1. 1T-tantalum(IV) sulfide (space group P-3m1, #164), sheet, 2 monolayers: DFT (LDA) average DOS within approximately ±0.2 eV of the Fermi level 0.486 states/eV per atom
2. B2 nickel monoaluminide(1 1 0) slab, slab thickness = 6.1 Å: DFT (PBEsol) E_surf 1.82 J m-2
3. Ba2Ti2S5O (space group I4/mmm, #139): DFT (r2SCAN) (remark: doubtful: the cell and its end members may not have kept one structure) mixing energy relative to BaTiO3 and BaTiS3 in the Pm-3m structure 41.65 meV/atom
4. titanium monosilicide (space group Cmmm, #65), neutral H_i, 32-site supercell, μ_Ti at the Ti-rich limit: MACE-MPA-0 (machine-learned potential) formation energy E_f 0.37 eV
5. TaSSe (space group P21/m), sheet, 1 layer: r2SCAN+D3(BJ) work function φ 4.95 eV
6. In2PAs (space group P3m1, #156), Sn_In (site 3 of 6), on 1 of 18 sublattice sites: DFT (LDA) lattice parameter along the a axis 4.210 Å, unit cell dimension c 20.51 Å, ⟨d⟩ from the doped site to its 4 NNs 2.627 Å, change in cell volume per atom 0.753 %
7. ZrSSe (space group P-3m1, #164), sheet, 1-layer-thick film: rev-vdW-DF2 EA 5.31 eV
8. Hf2CSn MAX phase (space group P6_3/mmc, #194), neutral Hf_Sn, 32-atom simulation cell, with respect to the elemental phases: r2SCAN+rVV10 (remark: doubtful: it includes the strain energy of another functional's geometry) formation energy E_f 1.68 eV
9. Ti8Si7Ge (space group C2/m), neutral Ti vacancy (site 3 of 3), 32-atom cell: DFT (PBEsol) average outward movement of the atoms coordinating the defect site -0.054 Å, maximum host-atom displacement 0.156 Å
10. Ge3Sn (space group P-4m2, #115), Al_Ge (next to 4 Ge), 8.33% Al-doped: DFT (PBEsol) average DOS within approximately ±0.4 eV of the Fermi level 0.205 states/eV per atom
11. NaCrS2 (space group P-3m1), (11-20) surface, 3.5 Å film: DFT (LDA) maximum site-projected spin moment 2.770 μB
12. Li4Ag2PbBi(11-20) slab (space group R3m, #160), slab thickness = 11.8 Å: r2SCAN+SOC (remark: doubtful) average DOS within approximately ±0.2 eV of the Fermi level 0.241 states/eV per atom
13. Ta (space group Im-3m), (111) surface, 10.4 Å film: DFT (LDA) work function φ 4.12 eV [expt.: work function 4 eV (bcc, single crystal, (111) face, thermionic emission)]
14. MnFeCo(1 0 0) slab (space group Fmm2, #42), slab thickness = 5.5 Å: DFT (PBE) E_surf 2.57 J m-2
15. LiBaPdH3 (space group P6_3/mmc, #194): DFT (PBE) calculated density 4.691 g/cm3, ⟨dNN⟩ 2.040 Å, lattice parameter along the a axis 5.888 Å, unit cell dimension c 5.982 Å, mean interatomic distance between lithium and its 6 nearest neighbouring atoms 2.212 Å
16. La3YO6 (space group P3m1), (11-20) surface, 7.7 Å film: r2SCAN+rVV10 EA 1.04 eV
17. In3GaTe4 (space group P3m1, #156), Cd_In (site 2 of 3), 8.33% Cd-doped: r2SCAN+D3(BJ) (remark: doubtful: the moment doesn't fit the electron count, so bands are partly filled on this k-mesh) total spin moment per cell 0.557 μB, maximum site-projected spin moment 0.022 μB
18. NiAl2(1 0 0) slab (space group C2/m, #12), slab thickness = 12.6 Å: DFT (PBEsol) average DOS within approximately ±0.2 eV of the Fermi level 0.459 states/eV per atom
19. strontium iron arsenide(1 0 1) slab (space group I4/mmm, #139), slab thickness = 11.3 Å: WC (remark: doubtful: it includes the strain energy of another functional's geometry) E_surf 1.53 J m-2
20. Cd2Sn2GeO8 (space group P-1, #2), vanadium substitutional on tin, on 1 of 4 sublattice sites: WC (remark: doubtful: it includes the strain energy of another functional's geometry) substitutional energy -3.20 eV
21. NaCl-type lithium hydride: DFT (PBEsol) lattice parameter along the a axis 3.980 Å [expt.: a = 4.1 Å]
22. GeSb (space group Fm-3m), (001) surface, 14.3 Å film: MS2 (remark: doubtful: it includes the strain energy of another functional's geometry) E_surf 0.46 J m-2
23. GaPSe4 (space group I-4), (100) surface, 12.0 Å film: DFT (PBEsol) (remark: doubtful: it includes the strain energy of another functional's geometry) E_surf 0.32 J m-2
24. 1T-HfSe2 (space group P-3m1), sheet, 1 layer: PBE+D3(BJ) computed minimum vertical band gap 1.454 eV [expt.: bulk HfSe2 (1T, P-3m1): smallest direct gap 2.02 eV (reflectivity)]
25. Si5GeN8 (space group I-4, #82): r2SCAN+rVV10 (remark: doubtful: it includes the strain energy of another functional's geometry) E_form -1.11 eV atom⁻¹
26. purple plague (AuAl2) (space group Fm-3m), (111) surface, 3.5 Å film: MS2 (remark: doubtful: the k-mesh, or the interpolation on it, may be too coarse) work function φ 4.17 eV
27. Zr2Fe (space group I4/mcm): LAK average DOS within approximately ±0.4 eV of the Fermi level 0.906 states/eV per atom
28. GaAlSb2 (space group Cm, #8), Cd_Al, -1.5% biaxial strain in the (11-20) plane, 1/8 doping: PW91 (remark: doubtful: it includes the strain energy of another functional's geometry) substitutional energy 0.89 eV
29. In2SeS (space group P-6m2, #187), Bi_Se, on 1 of 8 sublattice sites: PBE+D3 (remark: doubtful: it includes the strain energy of another functional's geometry) substitutional energy 2.04 eV
30. Ti4Mo2AlSn (space group R-3m, #166), neutral Sn_Mo, 32-atom simulation cell, with respect to the elemental phases: WC (remark: doubtful: it includes the strain energy of another functional's geometry) formation energy E_f -0.14 eV
31. CoFe, (110) film, about 10 Å thick: DFT (PBEsol) work function φ 5.00 eV
32. Ga3Al2PSb4(1 0 0) slab (space group Imm2, #44), slab thickness = 6.4 Å: DFT (PBEsol) work function φ 4.67 eV